Calculated properties

Calculations on AlBNP in P-6m2 (+4.5% shear strain between [1-100] and [11-20]) with LDA (remark: without LO-TO splitting) yield a highest zone-center phonon of 1057 cm-1.
Calculations on greenockite (CdS) with revTPSS (remark: without LO-TO splitting) yield a highest zone-center phonon of 285 cm-1. Experiment gives CdS (F-43m) a highest zone-centre phonon of 246 cm⁻¹ (film, 4.1 nm, 100 K, in situ resonant Raman).
Calculations on GePb in F-43m, cubic with GGA-PBEsol (remark: without LO-TO splitting) yield a highest zone-center phonon of 182 cm-1.
Calculations on SnPb3S4 in Cmmm (at 2 GPa) with LDA (remark: without LO-TO splitting) yield a highest zone-center phonon of 257 cm-1.
With PBE+D3(BJ), we obtain for SSe2 in C2, monoclinic (-3% biaxial strain in (001), no Poisson relaxation) (remark: without LO-TO splitting) a highest zone-center phonon of 302 cm-1.
With GGA-PBEsol, we obtain for GaInP2 in P3m1, trigonal (+1.6% biaxial strain in (0001), no Poisson relaxation) (remark: without LO-TO splitting) a highest zone-center phonon of 341 cm-1. In the lab, unstrained GaInP2 (alloy, F-43m) shows a highest zone-centre phonon of 372 cm⁻¹ (infrared transmission).
With LDA, we obtain for AlCo2Ti in P4/mmm, tetragonal (-2.4% uniaxial strain parallel to [001]) (remark: without LO-TO splitting) a highest zone-center phonon of 438 cm-1.
With PET-OMat-S (machine-learned potential), we obtain for Ta2NbN3 in Pmm2 (remark: without LO-TO splitting) a highest zone-center phonon of 662 cm-1.
Calculations on PdRuSi in Amm2, orthorhombic with PET-OMat-S (machine-learned potential) (remark: without LO-TO splitting) yield a highest zone-center phonon of 402 cm-1.
With SevenNet-0+D3(BJ) (machine-learned potential), we obtain for BaPbF4 in P4/nmm (remark: without LO-TO splitting) a highest zone-center phonon of 397 cm-1.
With PET-OMat-S (machine-learned potential), we obtain for Bi2NbTa in Imm2, orthorhombic (remark: without LO-TO splitting) a highest zone-center phonon of 198 cm-1.
With PET-MAD-S 1.6 (machine-learned potential), we obtain for W2MoO9 in Cmmm (remark: without LO-TO splitting) a highest zone-center phonon of 925 cm-1.
Calculations on BIn4P3Sb2 in R3m, rhombohedral with PET-OMat-S (machine-learned potential) (remark: without LO-TO splitting) yield a highest zone-center phonon of 498 cm-1.
Calculations on cryolite-type Cl6Na3Sc (biaxially strained by -1.6% in the (001) plane) with GGA-PBE (remark: without LO-TO splitting) yield a highest zone-center phonon of 312 cm-1.
With GGA-PBEsol, we obtain for MgZn2Te3 in Cm (+3% uniaxial strain along [100]) (remark: without LO-TO splitting) a highest zone-center phonon of 277 cm-1.
Calculations on GaN2Y in R-3m, rhombohedral (fixed YInN2 cell) with GGA-PBEsol (remark: without LO-TO splitting) yield a highest zone-center phonon of 496 cm-1.
Calculations on GeSi in Imm2, orthorhombic with GGA-PBEsol (remark: without LO-TO splitting) yield a highest zone-center phonon of 480 cm-1. In the lab, Si0.5Ge0.5 (diamond-type random alloy, Fd-3m) shows a highest zone-centre phonon of 490 cm⁻¹ (film, 300 K, Raman scattering).
With GGA-PBE, we obtain for Be in P63/mmc, hexagonal (+1.6% biaxial strain in (0001), no Poisson relaxation) (remark: doubtful; without LO-TO splitting) a highest zone-center phonon of 777 cm-1.
Calculations on fluoroperovskite CaCsF3 ([110]–[001] shear strain: +3.38%) with GGA-PBE (remark: without LO-TO splitting) yield a highest zone-center phonon of 327 cm-1.
With r²SCAN, we obtain for alpha-GaN (remark: without LO-TO splitting) a highest zone-center phonon of 696 cm-1. In experiments on it, the highest zone-centre phonon is 692 cm⁻¹ (300 K, inelastic x-ray scattering).
With r²SCAN, we obtain for Ba2LaTaO6 in R-3 (remark: without LO-TO splitting) a highest zone-center phonon of 785 cm-1.
Calculations on NiTi in P21/m with MEAM (force field) (remark: doubtful: it relaxed to a cell whose proportions differ from the given one's by over 8%; without LO-TO splitting) yield a highest zone-center phonon of 309 cm-1.
With CHGNet 0.3.0+D3(BJ) (machine-learned potential), we obtain for sphalerite-type CdTe (biaxially strained by +1% in the (111) plane) (remark: without LO-TO splitting) a highest zone-center phonon of 114 cm-1. Experiment gives unstrained CdTe (F-43m) a highest zone-centre phonon of 141 cm⁻¹ (Raman scattering).
With GGA-PBE, we obtain for ClLi in P63mc, hexagonal (remark: without LO-TO splitting) a highest zone-center phonon of 357 cm-1. Measurements on ClLi (Fm-3m) find a highest zone-centre phonon of 201 cm⁻¹ (film, far-infrared transmission).
With MACE-MPA-0 (machine-learned potential), we obtain for CNi6Sn2 in P-62m, hexagonal (remark: without LO-TO splitting) a highest zone-center phonon of 424 cm-1.
With SevenNet-l3i5 (machine-learned potential), we obtain for AlMg4Sr in P-6m2, hexagonal (remark: without LO-TO splitting) a highest zone-center phonon of 317 cm-1.
Calculations on Au2In in I4/mmm, tetragonal with r²SCAN (remark: without LO-TO splitting) yield a highest zone-center phonon of 149 cm-1.
With MACE-MPA-0 (machine-learned potential), we obtain for LuTaO4 in I-4m2 (remark: without LO-TO splitting) a highest zone-center phonon of 670 cm-1.
Calculations on Al2Ge2La in P-3m1, trigonal (biaxially strained by -1.5% in the (0001) plane) with GGA-PBEsol (remark: without LO-TO splitting) yield a highest zone-center phonon of 308 cm-1.
With GGA-PBEsol, we obtain for AlGaIn2O6 in P-6m2, hexagonal (biaxially strained by -2% in the (11-20) plane) (remark: without LO-TO splitting) a highest zone-center phonon of 760 cm-1.
With EAM (force field), we obtain for Co3Fe2Ni3 in P4mm, tetragonal (remark: without LO-TO splitting) a highest zone-center phonon of 311 cm-1.
Calculations on GeSiTi2 in P2/m, monoclinic (-2.4% uniaxial strain parallel to [100]) with PET-OMat-S (machine-learned potential) (remark: without LO-TO splitting) yield a highest zone-center phonon of 354 cm-1.